Simulation summary

Task: estimate the PBE+U result for ordered Ba0.75Ca0.25MnF4 in Cm.
Answer: formation energy from the elements -3.57 eV/atom

Task: estimate the PBEsol result for antiperovskite Mn3GaC in Pm-3m.
Answer: D(E) averaged from about 0.2 eV below to about 0.2 eV above E_F 0.736 states/eV per atom, near-E_F spin polarization -38.40 % and largest atomic spin magnetic moment 1.335 μ_B
In experiments on Mn3GaC (Pm-3m), the ordered moment is 1.8 μB (for Mn, in the antiferromagnetic state, by neutron diffraction).

Q: What does PBEsol give for Zr6AlSb in C2/m?
A: The a-axis length is 10.21 Å, the lattice parameter b is 4.230 Å, the cell parameter along the c axis is 8.619 Å, the ρ_calc is 6.849 g/cm³, the average nearest-neighbor distance ⟨d_NN⟩ is 2.999 Å and the angle β between the conventional lattice vectors a and c is 114.9 deg.

Q: What does r²SCAN give for SnHgAg2 in F-43m?
A: The formation energy from the elements is 0.18 eV/atom.

Q: What does LAK give for Pd2Ni2GeSi3 in Pm (-1.5% biaxial strain in the (001) plane)?
A: The calculated band-gap energy is 0.00 eV.

Q: What does PET-OMat-S (machine-learned potential) give for Pd2Si in Fm-3m (+1% biaxial strain parallel to (001))?
A: The wavenumber of the lowest-lying optical phonon at the Brillouin zone centre (negative if imaginary) is 175.7 cm⁻¹.

Q: What does rev-vdW-DF2 give for WC in R3m?
A: The mean atomic volume is 10.5 Å³/atom.
Measurements on WC (P-6m2) find a volume of 10.38 Å³/atom (300 K, diffraction).

Q: What does rVV10 give for AlSrSiH in P3m1?
A: The c33 is 64.86 GPa, the c44 is 38.47 GPa, the Poisson's ratio (Hill) is 0.194, the speed of sound (longitudinal, polycrystalline) is 5.845 km/s, the aggregate shear-wave velocity V_S is 3.603 km/s and the θ_D^el is 441.0 K.

Task: estimate the SevenNet-0 (machine-learned potential) result for LaRuSi in P4/nmm (-4.5% biaxial strain in the (001) plane, other dimensions held).
Answer: wavenumber of the lowest-lying optical phonon at the Brillouin zone centre (negative if imaginary) 60.09 cm⁻¹

Task: estimate the PBE result for LaAsP2 in C2/m (-1.5% biaxial strain parallel to (010)).
Answer: mean atomic volume 21.6 Å³/atom

Task: estimate the rev-vdW-DF2 result for NbTi2N3 in C2/m (C2/m ordering, 44% unlike pairs).
Answer: D(E) averaged from about 0.4 eV below to about 0.4 eV above E_F 0.412 states/eV per atom

Q: What does rVV10 give for CrS2 in P-3m1?
A: The net spin moment is 0.69 Bohr magnetons per atom.

Task: estimate the PBEsol result for ZrBeSi in P63/mmc (+1.5% biaxial strain in the (10-10) plane).
Answer: wavenumber of the lowest-lying optical phonon at the Brillouin zone centre (negative if imaginary) 174.5 cm⁻¹

Q: What does PBEsol0 give for ordered AlAs0.5Sb0.5 in R3m (+1.5% biaxial strain parallel to (0001), zero out-of-plane strain)?
A: The calculated band-gap energy is 1.69 eV.

Q: What does PBEsol give for CoIrRu in P3m1 (external pressure of 12 GPa)?
A: The a-axis length is 2.612 Å, the cell parameter along the c axis is 6.244 Å, the ρ_calc is 15.85 g/cm³, the average nearest-neighbor distance ⟨d_NN⟩ is 2.519 Å, the shortest Co–neighbor distance in the first coordination shell is 2.500 Å and the maximum distance from Co to its first-shell neighbors is 2.612 Å.

Task: estimate the PBE result for Pt3NiV2Si2 in Pm.
Answer: formation energy from the elements -0.49 eV/atom

Task: estimate the PBEsol result for CoKO2 in Cmme (-2% biaxial strain parallel to (110)).
Answer: largest atomic spin magnetic moment 2.507 μ_B, energy relative to the unstrained structure 6.101 meV per atom and avg. in-plane stress (+ = tension) -3.422 GPa

Task: estimate the LDA result for senarmontite (Sb2O3).
Answer: mean atomic volume 16.1 Å³/atom
Experiment gives it a volume of 17.34 Å³/atom (diffraction).

Q: What does r²SCAN give for Bi4O4TeSe in Cmmm?
A: The mean atomic volume is 19.6 Å³/atom.

Q: What does PBEsol give for orthorhombic ZnSiN2 in Pna2_1 (-3% strain applied along the [001] axis)?
A: The maximum distance from Zn to its first-shell neighbors is 2.040 Å and the average transverse strain is 0.685 %.

Q: What does PBE+U give for Ni2Co2GdB in Cmm2?
A: The largest atomic spin magnetic moment is 6.950 μ_B.

Q: What does PBEsol give for PtNi3GeSi3 in Pm (+1.2% uniaxial strain along [010])?
A: The D(E) averaged from about 0.2 eV below to about 0.2 eV above E_F is 0.300 states/eV per atom, the energy relative to the unstrained structure is 0.696 meV per atom and the σ (uniaxial, tension positive) is 1.558 GPa.

Q: What does PBE+D3(BJ) give for ZrSSe in P3m1 (uniaxial ε_[11-20] = +2.4%, ε_⊥ = 0)?
A: The average nearest-neighbor distance ⟨d_NN⟩ is 2.597 Å, the shortest Zr–neighbor distance in the first coordination shell is 2.553 Å and the maximum distance from Zr to its first-shell neighbors is 2.710 Å.

Task: estimate the PBE result for ordered Sc0.6Ga0.2Al0.2N in R3m.
Answer: θ_D^el 758.2 K